{"formula": "N2H8AtCl", "sg": "F-43m", "case": "under 6 GPa", "xc": "r2SCAN", "εs": 6.4}
{"formula": "Ga2GeS", "sg": "R-3m", "xc": "PET-OMat-S (machine-learned potential)", "incompressibility [GPa]": 55}
{"formula": "WC-type ZrSe", "xc": "BEEF-vdW", "electronic density of states near the Fermi level (within about 0.2 eV) [states/eV per atom]": 0.112}
{"formula": "rock-salt yttrium nitride", "case": "uniaxial [001] strain of +1.5%", "xc": "r2SCAN", "lowest q = 0 optical phonon frequency ν_opt (minus sign if imaginary) [cm-1]": 132.5}
{"formula": "CaNiSi2", "sg": "R-3m", "xc": "MACE-MPA-0 (machine-learned potential)", "Hill shear modulus [GPa]": 56.71, "E_VRH [GPa]": 142.7, "elastic stiffness c11 [GPa]": 225.1, "elastic stiffness c12 [GPa]": 76.80, "elastic stiffness c13 [GPa]": 42.73, "elastic stiffness c33 [GPa]": 142.2}
{"formula": "Ir4Ni", "sg": "R-3m", "case": "-3% biaxial strain in the (0001) plane", "xc": "WC", "electronic density of states near the Fermi level (within about 0.2 eV) [states/eV per atom]": 1.145}
{"formula": "Cs2H2SSe", "sg": "Pm", "xc": "rSCAN", "remark": "doubtful: it includes the strain energy of another functional's geometry", "heat of formation [eV/atom]": -0.87}
{"formula": "ruthenium ditelluride (RuTe2)", "sg": "Pa-3", "case": "under 1 GPa", "xc": "PBEsol", "remark": "without LO-TO splitting", "top zone-centre optical mode [cm-1]": 240, "experiment": "RuTe2 (Pa-3) at ambient pressure: highest zone-centre phonon = 247 cm⁻¹ (single crystal, 80 K, far-infrared reflectance peak)"}
{"formula": "Zn2Cd2STe3", "sg": "C2", "xc": "PBEsol", "remark": "without LO-TO splitting", "top zone-centre optical mode [cm-1]": 287}
{"formula": "CuAl4", "sg": "R-3m", "xc": "EAM (force field)", "lowest q = 0 optical phonon frequency ν_opt (minus sign if imaginary) [cm-1]": 72.40}
{"formula": "Ti3MgC", "sg": "Pm-3m", "xc": "LAK", "heat of formation [eV/atom]": -0.39}
{"formula": "LiScNiSi", "sg": "F-43m", "case": "(001) plane strained biaxially by +2.4%, remaining dimensions unchanged", "xc": "Hartree-Fock", "lowest q = 0 optical phonon frequency ν_opt (minus sign if imaginary) [cm-1]": 154.3}
{"formula": "Mg5SeTe4", "sg": "I-4m2", "case": "-3% biaxial strain in the (001) plane", "xc": "SCAN", "average volume per atom [A^3/atom]": 31.2}
{"formula": "Li2AgF3", "sg": "Immm", "xc": "PBEsol", "average volume per atom [A^3/atom]": 10.8}
{"formula": "BiSbGeO5", "sg": "Cm", "case": "+1.6% uniaxial strain along [001]", "xc": "r²SCAN0", "calculated direct gap Eg,dir [eV]": 4.787, "E_strained − E_unstrained [meV/atom]": 1.409, "uniaxial stress (tension positive) [GPa]": 1.911}
{"formula": "W3TiC4", "sg": "Pmm2", "xc": "r2SCAN", "heat of formation [eV/atom]": -0.22}
{"formula": "Rb2KInBr4", "sg": "P2/m", "xc": "rMS-RPBEl", "heat of formation [eV/atom]": -1.49}
{"formula": "Sc2GeSe4", "sg": "C2/m", "xc": "PBEsol", "incompressibility [GPa]": 51}
{"formula": "RhAu", "sg": "P4/mmm", "xc": "LDA (VWN)", "electronic density of states near the Fermi level (within about 0.4 eV) [states/eV per atom]": 1.514, "largest on-site spin moment [Bohr magnetons]": 0.000}
{"formula": "MgRuGa", "sg": "Pmmm", "xc": "r²SCAN-L", "electronic density of states near the Fermi level (within about 0.2 eV) [states/eV per atom]": 0.570, "average electron speed at the Fermi level [10⁵ m/s]": 4.672}
{"formula": "Cu2GeS2Se", "sg": "Imm2", "xc": "r²SCAN+D3(BJ)", "electronic density of states near the Fermi level (within about 0.2 eV) [states/eV per atom]": 0.038}
{"formula": "Hf3SnO8", "sg": "I-42m", "case": "biaxially strained by +2.4% in the (001) plane", "xc": "PET-OMat-S (machine-learned potential)", "average volume per atom [A^3/atom]": 11.8}
{"formula": "BeHgCdSe3", "sg": "Imm2", "xc": "PBEsol", "lowest q = 0 optical phonon frequency ν_opt (minus sign if imaginary) [cm-1]": 24.08}
{"formula": "YTiSi", "sg": "P4/nmm", "xc": "r2SCAN", "electronic density of states near the Fermi level (within about 0.2 eV) [states/eV per atom]": 0.946}